Simulation summary

Within HSE06, Mo substituting for Cu (Mo_Cu) (site 1 of 2) in tetragonal Cu3SbSe4 in I-42m, no. 121 (16.7% Mo doping) is found to have a D(E) averaged from about 0.4 eV below to about 0.4 eV above E_F of 0.140 states/eV per atom, a DOS spin polarization near E_F of 40.26 %, a total spin moment per cell of 1.018 μB and a largest on-site spin moment of 0.988 μB.
trigonal BaYPd2Ga2(11-20) in P-3m1, no. 164 (4.5 Å thick film) was studied in PBEsol, where its workfunction equals 3.36 eV.
The (100) surface of GaAl4N2P3 in I-4m2 (7.2 Å film) was studied in r2SCAN, where its ionization potential (IP) equals 4.83 eV.
γ-tungsten trioxide was studied in PBEsol, where its heat of formation equals -2.21 eV per atom. When WO3 (P21/c) is measured, the formation enthalpy is -842.9 kJ/mol.